First-principles data

In the lab, bulk Nb2O5 (U3O8 type) shows a band gap of 3.3 eV. The (010) surface of Nb2O5 in Pmmn (6.5 Å film) was studied in GGA-PBEsol, where its calculated band gap Eg equals 1.5 eV.
In the lab, CuCl (P63mc) shows a volume of 21.25 Å³/atom (diffraction). wurtzite CuCl in P63mc was studied in DFT-LDA, where its volume equals 18 Å3/atom.
the (311) cubic PdAl₂ surface in Fm3̄m (thickness t = 5.3 Å) was studied in PET-MAD-S 1.6 (machine-learned potential), where its specific surface energy equals 1.7 J m⁻².
Within HSE06@PBE, a two-dimensional crystal of monoclinic WMoS₂Se₂ in Pm (number of layers: 2) is found to have an electron affinity of 3.6 eV.